Calculated properties

- WO(SeO3)2 [P1]: r2SCAN+rVV10 volume 14.0 A^3/atom
- hexagonal Th2(CN2)N2 [P63/mmc, hexagonal]: r2SCAN meta-GGA net magnetic moment μ 0.00 μB per atom
- trigonal NaSc2CF2 [P-3m1, trigonal]: r2SCAN meta-GGA net magnetic moment μ 0.00 μB per atom
- tetragonal thallium tetrachlorogallate [I41/a, tetragonal]: r2SCAN meta-GGA net magnetic moment μ 0.00 μB per atom
- chalcopyrite CdGeP2 [I-42d], start: r²SCAN: G0W0 from r2SCAN lowest direct r2SCAN+G0W0 bandgap 1.65 eV, ΔEg (direct minus fundamental, G0W0 from r²SCAN) 0.00 eV; vs experiment: band gap 1.8 eV
- orthorhombic Ca2YOF5 [Imm2, orthorhombic]: DFT (PBEsol) E_f -3.91 eV/atom
- rhombohedral cesium bromate [R3m, rhombohedral]: HSE06 hybrid DFT theoretical smallest direct band-gap energy Eg,dir 5.93 eV, calculated density 4.06 g/cc, energy above the convex hull of competing phases 208 meV atom⁻¹
- tetragonal ZrNi2Si2 [I4/mmm, tetragonal]: DFT (PBEsol) room-temperature resistivity 12.1 uOhm cm